{"compound": "4H-SnS2", "space_group": "P63mc", "method": "HSE06+D3", "calculated widest gap near the Fermi level [eV]": 2.355, "calculated gap between filled and empty levels [eV]": 2.355, "experiment": "band gap 2.22 eV (4-layer polytype, optical absorption)"}
{"compound": "ZnAl2O4 spinel", "space_group": "Fd-3m", "system": "C substituting for Zn, 1 in 8", "method": "M06-SX", "calculated widest gap near the Fermi level [eV]": 4.648, "calculated gap between filled and empty levels [eV]": 4.648}
{"compound": "rhombohedral Al7 As4 P3", "space_group": "R3m", "system": "Cd dopant on an Al site (site 2 of 7), 1 out of 21", "method": "TASK", "calculated widest gap near the Fermi level [eV]": 2.152, "calculated gap between filled and empty levels [eV]": 0.000}
{"compound": "monoclinic Cd3 K1 Li1 O4", "space_group": "Cm", "system": "Hg dopant on a Cd site (site 2 of 3), with 16.7% mercury", "method": "HSEsol+SOC", "calculated widest gap near the Fermi level [eV]": 1.913, "calculated gap between filled and empty levels [eV]": 1.913}
{"compound": "cubic Ca1 F2", "space_group": "Fm-3m", "system": "Mn dopant on a Ca site, 1 out of 8", "method": "r²SCAN", "calculated widest gap near the Fermi level [eV]": 5.000, "calculated gap between filled and empty levels [eV]": 5.000, "experiment": "undoped Ca1 F2 (Fm-3m): optical gap 11.11 eV (single crystal, synchrotron normal-incidence reflectance)"}
{"compound": "monoclinic K1 La1 O6 Ti2", "space_group": "C2/m", "system": "F dopant on an O site (4-fold site), 1 out of 18", "method": "LDA", "calculated widest gap near the Fermi level [eV]": 3.336, "calculated gap between filled and empty levels [eV]": 0.041}
{"compound": "monoclinic Hg1 S3 Se3 Zn5", "space_group": "Pm", "method": "rVV10", "calculated widest gap near the Fermi level [eV]": 0.807, "calculated gap between filled and empty levels [eV]": 0.807}
{"compound": "monoclinic ordered Hf0.2Zr0.8Se2", "space_group": "C2/m", "system": "neutral Se interstitial, 30 atoms per supercell", "method": "HSE06+D3(BJ)", "calculated widest gap near the Fermi level [eV]": 0.830, "calculated gap between filled and empty levels [eV]": 0.830}
{"compound": "cadmoselite (CdSe)", "system": "Mn dopant on a Cd site, 1 out of 18", "method": "TASK", "calculated widest gap near the Fermi level [eV]": 1.990, "calculated gap between filled and empty levels [eV]": 1.990, "experiment": "undoped CdSe (hexagonal, P63mc): band gap 1.74 eV"}
{"compound": "tetragonal ordered AlP0.25As0.25Sb0.5", "space_group": "I-4", "system": "neutral Sb vacancy (site 2 of 2), 40 atoms per supercell", "method": "SOGGA11-X", "calculated widest gap near the Fermi level [eV]": 1.520, "calculated gap between filled and empty levels [eV]": 0.000, "net spin moment of the cell [μB]": 1, "largest spin moment on one atom [μB]": 0.046}
{"compound": "orthorhombic Al1 Gd1 O3", "space_group": "Imma", "method": "r²SCAN", "calculated widest gap near the Fermi level [eV]": 4.417, "calculated gap between filled and empty levels [eV]": 4.417, "experiment": "Al1 Gd1 O3 (Pnma): optical gap 7.08 eV (host exciton energy)"}
{"compound": "triclinic Be1 Hg3 S4", "space_group": "P1", "system": "Sb dopant on a Hg site (site 3 of 3), 1 out of 12", "method": "TASK", "calculated widest gap near the Fermi level [eV]": 1.164, "calculated gap between filled and empty levels [eV]": 0.000}
{"compound": "rhombohedral S5 Se1 Te1 Zn7", "space_group": "R3m", "system": "neutral S vacancy (site 5 of 5), 42 atoms per supercell", "method": "LDA", "calculated widest gap near the Fermi level [eV]": 0.368, "calculated gap between filled and empty levels [eV]": 0.368}
{"compound": "rhombohedral F2 I1 La1", "space_group": "R-3m", "system": "neutral I vacancy, 32 atoms per supercell", "method": "r²SCAN", "calculated widest gap near the Fermi level [eV]": 2.580, "calculated gap between filled and empty levels [eV]": 0.784}
{"compound": "Se2 W1", "system": "atomically thin sheet", "method": "HISS", "calculated widest gap near the Fermi level [eV]": 2.269, "calculated gap between filled and empty levels [eV]": 2.269}
{"compound": "triclinic Al2 Se1 Te3 Zn1", "space_group": "P1", "system": "neutral antisite Se on the Al sublattice (site 1 of 2), 35 atoms per supercell", "method": "HISS", "remark": "doubtful", "calculated widest gap near the Fermi level [eV]": 0.898}
{"compound": "orthorhombic ordered MgS0.25Te0.75", "space_group": "Pmn2_1", "system": "Ga dopant on a Mg site (site 3 of 3), 1 out of 16", "method": "HSE06", "calculated widest gap near the Fermi level [eV]": 1.719, "calculated gap between filled and empty levels [eV]": 0.432, "net spin moment of the cell [μB]": 1, "largest spin moment on one atom [μB]": 0.246}
{"compound": "cubic ordered AlSb0.75P0.25", "space_group": "P-43m", "method": "TASK", "calculated widest gap near the Fermi level [eV]": 1.774, "calculated gap between filled and empty levels [eV]": 1.774}
{"compound": "tetragonal Al1 Na1 Se2", "space_group": "I-42d", "system": "neutral Se vacancy, 32 atoms per supercell", "method": "LDA", "calculated widest gap near the Fermi level [eV]": 2.230, "calculated gap between filled and empty levels [eV]": 2.230}
{"compound": "chalcopyrite CuInS2", "space_group": "I-42d", "method": "r2SCANh", "calculated widest gap near the Fermi level [eV]": 1.095, "calculated gap between filled and empty levels [eV]": 1.095, "experiment": "band gap 1.5 eV (chalcopyrite)"}
{"compound": "In3GaSe2S2", "space_group": "Cm", "system": "neutral S interstitial, 24-atom cell", "method": "HISS", "calculated widest gap near the Fermi level [eV]": 2.250, "calculated gap between filled and empty levels [eV]": 2.250}
{"compound": "triclinic Gd2 Ge2 O7", "space_group": "P1", "system": "Si dopant on a Ge site (site 4 of 4), 1 out of 8", "method": "HISS", "calculated widest gap near the Fermi level [eV]": 6.561, "calculated gap between filled and empty levels [eV]": 6.561, "net spin moment of the cell [μB]": 56, "largest spin moment on one atom [μB]": 6.937}
{"compound": "monoclinic As6 B1 Ga5", "space_group": "Cm", "method": "AM05", "calculated widest gap near the Fermi level [eV]": 0.416, "calculated gap between filled and empty levels [eV]": 0.416}
{"compound": "SnGe2Si3N8", "space_group": "Imm2", "system": "P substituting for N (next to 2 Ge and 2 Si), 1 in 16", "method": "LDA", "calculated widest gap near the Fermi level [eV]": 0.625, "calculated gap between filled and empty levels [eV]": 0.625}